Calculated properties

compound, symmetry, case, theory, remark, result
Sc4NbC4Br, "R-3m, rhombohedral", -, "r2SCAN, with faces that a learned potential relaxed and DFT didn't", -, energy of formation of a 5 nm nanocrystal based on surface slabs optimised with an ML potential instead of DFT -0.758 eV atom⁻¹
Zr3GeO8, "P-43m, cubic", -, r2SCAN, -, high-frequency dielectric constant ε_∞ 4.85; lowest zone-centre optical mode frequency 147 cm^-1; maximum zone-center phonon frequency with LO-TO splitting 767 cm^-1
Hf3TiGe7TcF32, "Cm, monoclinic", -, HSE06, -, theoretical VBM–CBM gap 3.5 eV
(012) Ca18Mg5PtO24 surface, "P-1, triclinic", -, r2SCAN, -, surface formation energy 0.8 J/m^2
MgZnSeS, P3m1, (11-20) surface, r2SCAN, -, ionization potential (IP) 6.2 eV
FeAl5B3As8O32(AsO4), "C2, monoclinic", -, r2SCAN+U, -, atomic volume 13 Å³/atom
Ca3AlAs3, "Pnma, orthorhombic", -, r2SCAN+rVV10, -, heat of formation -1.3 eV atom⁻¹
Sc31As10S30, P-1, -, r2SCAN+rVV10, -, K_0 57 GPa
Gd7Cu16ZnO32, "P1, triclinic", pH: 7, "a Pourbaix diagram (r2SCAN+U, with tabulated energies of ions and oxides)", -, "Pourbaix decomposition energy at pH 7 and 1.23 V 0.08 eV atom⁻¹; dissolved plus gaseous atom fraction on an O- and H-free basis (pH = 7, E = 1.23 V) 33 %; volume of oxygen-bearing solid decomposition products relative to the original volume at 1.23 V and pH 7 0.5"
antifluorite Rb2Te, -, -, r2SCAN+rVV10, -, net magnetic moment μ 0.0 μB per atom
Be3Se2S, "Cmc21, orthorhombic", -, r2SCAN+rVV10, -, atomic volume 16 Å³/atom
(101) Ir3PtP2 surface, "I41md, tetragonal", -, PBEsol, -, surface formation energy 1.8 J/m^2
RbCuGaAlS4, "C2/c, monoclinic", P(S), "the study of a defect (r2SCAN, along one configuration coordinate)", -, total Huang-Rhys (HR) factor of the defect centre 12.1
Hg3CdTe4, "P-43m, cubic", -, HSE06, -, theoretical VBM–CBM gap 0.3 eV
ScTa2N2, "R-3m, rhombohedral", isolated Cu solute atom, r2SCAN, -, dissolution energy of copper 2.56 eV; Cu solution enthalpy at saturation 2.69 eV; Cu-induced volume change per dopant atom -1.3 Å³; ΔH_sol(saturation) − ΔH_sol(elemental reference) 0.13 eV
Sr11CaGdBi11Cu12S36, Pm, (11-1) surface, r2SCAN, perhaps lowered by a distortion, surface formation energy 0.5 J/m^2
(100) PdGaOsAsTe2 surface, "P21/c, monoclinic", slab: large, the study of adsorption in HSE06+D4 (starting from r2SCAN's structures), -, E_ads of CO (HSE06+D4) -0.94 eV
CuCrO4, "P21, monoclinic", -, r2SCAN+U+rVV10, -, atomic volume 11 Å³/atom
(201) CuGeO3 surface, "Pmmn, orthorhombic", -, r2SCAN+U+rVV10, perhaps lowered by a distortion, surface formation energy 0.3 J/m^2
MgBeF4, "I-4, tetragonal", -, HSE06, -, heat of formation -3.5 eV atom⁻¹
TiSn3, "P42/mnm, tetragonal", -, r2SCAN, -, heat of formation -0.1 eV atom⁻¹
Zr3CS4, R-3m, (0001) surface, r2SCAN, -, surface formation energy 0.0 J/m^2
(10-12) YZrRe3Os surface, "P-6m2, hexagonal", -, r2SCAN, -, surface formation energy 2.6 J/m^2
C3AsN3F8, C2/c, -, HSE06+D3, -, atomic volume 13 Å³/atom